{"formula": "Tl3Zn2SnF9", "sg": "P-3m1", "xc": "DFT (r2SCAN)", "volume per atom [Å³ per atom]": 15.9}
{"formula": "AuPt6Fe", "sg": "No. 123", "xc": "DFT (r2SCAN)", "volume per atom [Å³ per atom]": 15.2}
{"formula": "lithium potassium sulphate (KLiSO4)", "sg": "No. 33", "xc": "DFT (r2SCAN)", "volume per atom [Å³ per atom]": 13.9, "observed": "KLiSO4 (P63): volume 14.12 Å³/atom (diffraction)"}
{"formula": "CuMnHf4", "sg": "No. 123", "xc": "DFT (r2SCAN)", "volume per atom [Å³ per atom]": 19.1}